crystal; space group; case; functional; remark; result; expt.
In2Al2As2SbP; P1; P1 order with 56% unlike pairs; PBE; -; "mass density 4.479 g cm⁻³; mean NN distance 2.522 Å; lattice parameter a 7.360 Å; b lattice parameter 8.507 Å; unit-cell edge length c 10.41 Å"; -
indium sulfide (InS); -; 2D slab, +0.75% in-plane uniaxial strain perpendicular to the shortest lattice vector; HSE06@PBE; -; computed direct band gap 2.441 eV; -
MoSTe; Pm; -; r²SCAN; doubtful: it includes the strain energy of another functional's geometry; enthalpy of formation -0.6 eV per atom; -
tantalum niobium oxide (TaNbO5); P2/m; -; PBEsol; -; volume 12 A^3/atom; -
Sr2OI2; Cmmm; -; r²SCAN; -; volume 31 A^3/atom; Sr2OI2 (Ibam): volume = 31.09 Å³/atom (173 K, diffraction)
indium iron aluminum oxide (In2Fe3AlO9); Cmcm; -; PBE+U; -; enthalpy of formation -2.0 eV per atom; -
Si2Mo2CN; Cmmm; -; PBEsol; -; computed band gap 0.0 eV; -
tungsten molybdenum silicide (W3MoSi8); P2/m; (010) biaxial strain, ε = -1.2%; PBEsol; -; "lattice parameter a 4.462 Å; b lattice parameter 4.544 Å; unit-cell edge length c 7.739 Å; mass density 9.230 g cm⁻³; mean NN distance 2.563 Å; shortest W–X distance (X in the first shell) 2.571 Å"; -